{"compound": "LiSrAlF6", "space_group": "P-31c", "method": "r2SCANh", "elastic constant C33 [GPa]": 107, "elastic constant C44 [GPa]": 46.5, "elastic constant C66 [GPa]": 33.2}
{"compound": "B2 RuAl", "space_group": "Pm-3m", "method": "r2SCAN+rVV10", "elastic constant C33 [GPa]": 354, "elastic constant C44 [GPa]": 138, "elastic constant C66 [GPa]": 138}
{"compound": "TlSe-type TlInSe₂", "method": "PBE+D3", "elastic constant C33 [GPa]": 77.1, "elastic constant C44 [GPa]": 13.3, "elastic constant C66 [GPa]": 12.3, "observed": "C33 = 83.54 GPa (single crystal, ultrasonic pulse-echo overlap), C44 = 11.88 GPa (single crystal, ultrasonic pulse-echo overlap), C66 = 11.24 GPa (single crystal, ultrasonic pulse-echo overlap)"}
{"compound": "Mo", "space_group": "Im-3m", "method": "DFT-PBE", "elastic constant C33 [GPa]": 465, "elastic constant C44 [GPa]": 101, "elastic constant C66 [GPa]": 101, "observed": "C44 = 109.2 GPa (bcc, 298 K)"}
{"compound": "cubic BAs", "space_group": "F-43m", "method": "PBE0", "elastic constant C33 [GPa]": 297, "elastic constant C44 [GPa]": 162, "elastic constant C66 [GPa]": 162, "observed": "C44 = 173 GPa (single crystal, 295 K, picosecond interferometry)"}
{"compound": "A15 Nb3Sn", "space_group": "Pm-3n", "method": "revPBE+D3", "elastic constant C33 [GPa]": 257, "elastic constant C44 [GPa]": 39.3, "elastic constant C66 [GPa]": 39.3, "observed": "C44 = 39.6 GPa (300 K)"}
{"compound": "Cu₃SbSe₄", "space_group": "I-42m", "method": "LAK", "elastic constant C33 [GPa]": 75.8, "elastic constant C44 [GPa]": 32.3, "elastic constant C66 [GPa]": 32.2}
{"compound": "orthorhombic LaGaO₃", "method": "DFT (LDA)", "elastic constant C33 [GPa]": 336, "elastic constant C44 [GPa]": 101, "elastic constant C66 [GPa]": 91.4}
{"compound": "half-Heusler TiNiSn", "space_group": "F-43m", "method": "r2SCAN+D4", "elastic constant C33 [GPa]": 252, "elastic constant C44 [GPa]": 74.2, "elastic constant C66 [GPa]": 74.2}
{"compound": "K₂Zn(CN)₄", "space_group": "Fd-3m", "method": "DFT (r2SCAN)", "elastic constant C33 [GPa]": 26.7, "elastic constant C44 [GPa]": 3.5, "elastic constant C66 [GPa]": 3.5}
{"compound": "CuH", "space_group": "P6₃mc", "method": "r2SCAN+D3", "elastic constant C33 [GPa]": 178, "elastic constant C44 [GPa]": 38.7, "elastic constant C66 [GPa]": 37.6}
{"compound": "AuIn2", "space_group": "Fm-3m", "method": "vdW-DF2", "elastic constant C33 [GPa]": 36.8, "elastic constant C44 [GPa]": 6.8, "elastic constant C66 [GPa]": 6.8}
{"compound": "orthorhombic CrAs", "method": "DFT (LDA)", "elastic constant C33 [GPa]": 305, "elastic constant C44 [GPa]": 82.0, "elastic constant C66 [GPa]": 166}
{"compound": "hexagonal La2O3", "space_group": "P-3m1", "method": "RPBE", "elastic constant C33 [GPa]": 122, "elastic constant C44 [GPa]": 49.4, "elastic constant C66 [GPa]": 37.0}
{"compound": "Ba₂YCu₄O₈", "space_group": "Cmmm", "method": "PBE+D3", "elastic constant C33 [GPa]": 184, "elastic constant C44 [GPa]": 13.1, "elastic constant C66 [GPa]": 52.9}
{"compound": "diopside (CaMgSi₂O₆)", "method": "BLYP", "elastic constant C33 [GPa]": 249, "elastic constant C44 [GPa]": 71.4, "elastic constant C66 [GPa]": 55.9}
{"compound": "CaTi2O4-type MgCr₂O₄", "method": "PBE0", "elastic constant C33 [GPa]": 389, "elastic constant C44 [GPa]": 137, "elastic constant C66 [GPa]": 121}
{"compound": "galena (PbS)", "space_group": "Fm-3m", "method": "r2SCAN0", "elastic constant C33 [GPa]": 145, "elastic constant C44 [GPa]": 22.1, "elastic constant C66 [GPa]": 22.1, "observed": "C44 = 25 GPa (single crystal)"}
{"compound": "BiCuOSe", "space_group": "P4/nmm", "method": "MS2", "elastic constant C33 [GPa]": 101, "elastic constant C44 [GPa]": 32.1, "elastic constant C66 [GPa]": 46.4}
{"compound": "CaFeSi2O6", "space_group": "C2/c", "method": "vdW-DF3-opt2", "elastic constant C33 [GPa]": 245, "elastic constant C44 [GPa]": 48.5, "elastic constant C66 [GPa]": 68.4}
{"compound": "rock-salt LaS", "space_group": "Fm-3m", "method": "BLYP", "elastic constant C33 [GPa]": 162, "elastic constant C44 [GPa]": 22.8, "elastic constant C66 [GPa]": 22.8}
{"compound": "BaMgF₄", "space_group": "Cmc2₁", "method": "vdW-DF2", "elastic constant C33 [GPa]": 93.6, "elastic constant C44 [GPa]": 21.5, "elastic constant C66 [GPa]": 29.5}
{"compound": "CuAu-type NbIr", "method": "BLYP", "elastic constant C33 [GPa]": 392, "elastic constant C44 [GPa]": 107, "elastic constant C66 [GPa]": 42.1}
{"compound": "Mn₂Al₃Si₃O₁₁(OH)₃", "space_group": "P2₁/m", "method": "r2SCAN+D4", "elastic constant C33 [GPa]": 289, "elastic constant C44 [GPa]": 68.3, "elastic constant C66 [GPa]": 94.0}
{"compound": "AlTi4N3", "space_group": "P63/mmc", "method": "optB88-vdW", "elastic constant C33 [GPa]": 366, "elastic constant C44 [GPa]": 158, "elastic constant C66 [GPa]": 152}
{"compound": "rock-salt TiC", "space_group": "Fm-3m", "method": "revPBE", "elastic constant C33 [GPa]": 490, "elastic constant C44 [GPa]": 167, "elastic constant C66 [GPa]": 167, "observed": "C44 = 175 GPa (cubic, single crystal, 298 K)"}
{"compound": "Th3P4-type La₃S₄", "method": "BEEF-vdW", "elastic constant C33 [GPa]": 108, "elastic constant C44 [GPa]": 27.0, "elastic constant C66 [GPa]": 27.0}
{"compound": "cubic Laves phase LaAl2", "space_group": "Fd-3m", "method": "HSE06+D3", "elastic constant C33 [GPa]": 168, "elastic constant C44 [GPa]": 48.4, "elastic constant C66 [GPa]": 48.4}
{"compound": "hcp Hf", "space_group": "P63/mmc", "method": "vdW-DF3-opt2", "elastic constant C33 [GPa]": 203, "elastic constant C44 [GPa]": 50.3, "elastic constant C66 [GPa]": 56.5, "observed": "C33 = 196.9 GPa (single crystal, 300 K), C44 = 55.7 GPa (hexagonal, single crystal, 293 K), C66 = 51.9 GPa (hexagonal, single crystal, 298 K)"}
{"compound": "sphalerite (ZnS)", "method": "DFT (r2SCAN)", "elastic constant C33 [GPa]": 108, "elastic constant C44 [GPa]": 51.1, "elastic constant C66 [GPa]": 51.1, "observed": "C44 = 44.83 GPa (cubic, single crystal, 300 K, ultrasonic)"}
{"compound": "scheelite LiGdF₄", "method": "DFT (r2SCAN)", "elastic constant C33 [GPa]": 163, "elastic constant C44 [GPa]": 38.5}
{"compound": "alpha-Ti", "method": "BLYP", "elastic constant C33 [GPa]": 172, "elastic constant C44 [GPa]": 37.9, "elastic constant C66 [GPa]": 44.8, "observed": "C33 = 181 GPa (hcp alpha, single crystal, ultrasonic), C44 = 46.7 GPa (single crystal, 300 K), C66 = 35 GPa (hcp)"}